First-principles data

PBE predicts that CuAlCr4S8 (space group F-43m) (+2% uniaxial strain along [111]) has a lattice constant a of 9.994 Å, a density of 3.695 g/cm³, a mean distance to the nearest neighbour of 2.327 Å, a shortest distance from Al to its first shell of neighbours of 2.297 Å, a longest distance from Al to its first shell of neighbours of 2.317 Å and a mean transverse strain of -0.535 %. As measured, unstrained CuAlCr4S8 (F-43m) has a = 9.941 Å (300 K, synchrotron powder XRD).

GW (G0W0@PBE) predicts that 2H-tin disulfide (under uniaxial strain of -3% in the [11-20] direction) has a calculated band gap of 1.92 eV. In the lab, SnS2 (P-3m1) shows a band gap of 2.1 eV (n-type).

PBE gives LuYCo8B8 (space group P-4m2) a largest spin moment on one atom of 0.000 μB.

rev-vdW-DF2 predicts that Pb2BiNbO6 (space group #25) (under 4 GPa pressure) has a mean electron mass of 0.48 electron masses.